Computed values

crystal  space group  system  expt.  method  remark  result
K$_{4}$B$_{10}$O$_{19}$H$_{4}$(110) surface  C2/c  a half-occupied layer of O termination above H, O (out of B$_{2}$O$_{5}$), B (out of KB$_{2}$OH), O (out of 3 O), a half-occupied layer of B, 2 O (out of 3 O), KBOH (out of KB$_{2}$OH), B$_{2}$O$_{4}$ (out of B$_{2}$O$_{5}$), BH, B, a half-occupied layer of O and K$_{2}$BO$_{3}$, from the bulk band edges  -  r2SCAN meta-GGA  -  E$_{vac}$ − E$_{VBM}$ 7.62 eV
Sn$_{2}$BeMgP$_{4}$(112) surface  I-4  P (out of 3 P) termination above P, from the bulk band edges  -  HSE06 hybrid DFT  -  E$_{vac}$ − E$_{VBM}$ 5.75 eV
α-cristobalite GeO$_{2}$  -  Ga$_{Ge}$  -  r2SCAN with HSE06 band edges  -  (0/−) level relative to the valence band maximum 2.39 eV; (0/−) level's depth below the conduction band minimum 3.06 eV
GdFeO3-type TiLaO$_{3}$  -  -  volume = 12.52 Å³/atom (diffraction)  r2SCAN+U  -  volume 12.6 Å³ per atom
TiCuPSe$_{5}$  P-1  V$_{Se}$, 2i site at (0.09, 0.08, 0.29), under the growth conditions most favorable for the defect  -  r2SCAN+rVV10 with HSE06 band edges  further charges may be stable  formation energy (E$_{F}$ = E$_{g}$/2) 0.72 eV
BeZn$_{3}$Se$_{4}$(110) surface  I-42m  ZnBeSe$_{2}$ termination above Se, from the bulk band edges  -  r2SCAN meta-GGA  -  E$_{vac}$ − E$_{VBM}$ 6.05 eV
ScSbTe$_{3}$(001) surface  Pnma  Te termination above Sb, from the bulk band edges  -  r2SCAN+rVV10  -  electron affinity (EA) 4.25 eV
keutschite (Cu$_{2}$AgAsS$_{4}$)  -  -  -  r2SCAN with HSE06 band edges  only lower bounds  p-type doping limit above the VBM -0.72 eV; E$_{C}$ − E$_{F}$ at the n-type dopability limit 0.59 eV
Ge$_{2}$SiS$_{4}$  P2$_{1}$/c  V$_{S}$, reduced coordinates (0.25, 0.54, 0.41), position 4e  -  r2SCAN+rVV10 with HSE06 band edges  further charges may be stable  (2+/0) level relative to the valence band maximum 0.98 eV; (2+/0) level's depth below the conduction band minimum 2.06 eV
Mg$_{2}$SiO$_{4}$  Cmc2$_{1}$  Si$_{Mg}$, at (0, 0.36, 0.17), Wyckoff 4a  -  HSE06 hybrid DFT  further charges may be stable  (2+/0) level relative to the valence band maximum 5.26 eV; (2+/0) level's depth below the conduction band minimum 1.49 eV
PtMgSr$_{3}$O$_{6}$  R-3c  V$_{Mg}$  -  DD-RSH-CAM  further charges may be stable  (0/−) level relative to the valence band maximum 1.46 eV; (0/−) level's depth below the conduction band minimum 4.68 eV; (−/2−) level relative to the valence band maximum 1.93 eV; (−/2−) level's depth below the conduction band minimum 4.21 eV
Sn$_{4}$Pd$_{3}$IrSr$_{2}$(100) surface  P-4m2  SrPd$_{2}$Sn$_{2}$ termination above SrIrPdSn$_{2}$  -  r2SCAN meta-GGA  -  WF 3.83 eV